Simulation summary

[PET-MAD-S 1.6 (machine-learned potential)] ordered Cd0.5Zn0.5O (P-4m2), +2.4% biaxial strain in the (001) plane, other dimensions held (remark: without LO-TO splitting): highest zone-center phonon frequency = 469 cm-1
[DFT (PBEsol)] WK2O4 (C2/m), +1.6% biaxial strain in the (001) plane: volume = 19 Å³/atom; vs lab value: unstrained WK2O4 (C2/m): volume 18.36 Å³/atom (diffraction)
[HSE06@PBE] Sr2ZrPbO6 (I4/m): computed smallest direct gap = 4.114 eV
[DFT (PBEsol)] rock-salt InN (Fm-3m), +0.75% biaxial strain in the (001) plane: lowest optical phonon at the zone centre (negative if imaginary) = 248.5 cm⁻¹
[HSE06@PBE] NaLiTaNbO6 (R3): computed smallest direct gap = 5.110 eV
[DFT (PBE)] InBiN2 (R-3m): elastic constant C44 = 63.01 GPa, Poisson's ratio (Hill average) = 0.293, longitudinal speed of sound in a polycrystal = 4.830 km/s, transverse speed of sound in a polycrystal = 2.614 km/s, elastic Debye temperature = 351.2 K
[DFT (r2SCAN)] GeC5Si2 (Cm), -2% uniaxial strain along [100]: lattice constant a = 9.667 Å, lattice constant b = 2.992 Å, lattice constant c = 5.237 Å, density = 4.193 g/cm³, mean distance to the nearest neighbour = 1.735 Å, shortest distance from C to its first shell of neighbours = 1.557 Å
[DFT (PBEsol)] ordered InAs0.5Sb0.5 (P-4m2): bulk modulus = 50 GPa